NaAuS₂ (space group P4/mbm) / r2SCAN / volume 21.6 Å^3/atom
Sr₂Pd₂In (space group C2/c) / r2SCAN+rVV10 / volume 25.2 Å^3/atom [measured: volume 25.54 Å³/atom (diffraction)]
RbAlTiO₄ (space group Pmm2) / r2SCAN / volume 17.1 Å^3/atom
Li₂CuAl (space group P4₂/mmc) / r2SCAN+rVV10 / volume 13.8 Å^3/atom